## Al₂O₃ (C2/c), (010)-oriented surface, 8.6 Å thick film
r²SCAN results
calculated smallest valence-to-conduction band gap at the same k-point: 4.220 eV
lab value: bulk Al2O3 (α (sapphire), R-3c): band gap 8.8 eV

## Bi₂Se₃ (R3̄c), (0001)-oriented surface, 6.5 Å thick film
LDA results
calculated smallest valence-to-conduction band gap at the same k-point: 0.980 eV
lab value: bulk Bi2Se3 (rhombohedral tetradymite, R-3m): band gap 0.22 eV (10 K, luminescence)

## AgCdInS₃ (Cm), (010)-oriented surface, 8.1 Å thick film
HSE06 results
calculated smallest valence-to-conduction band gap at the same k-point: 2.310 eV

## F₆SnSr (Fm3̄m), (001)-oriented surface, 8.7 Å thick film
HISS+SOC results
calculated smallest valence-to-conduction band gap at the same k-point: 8.861 eV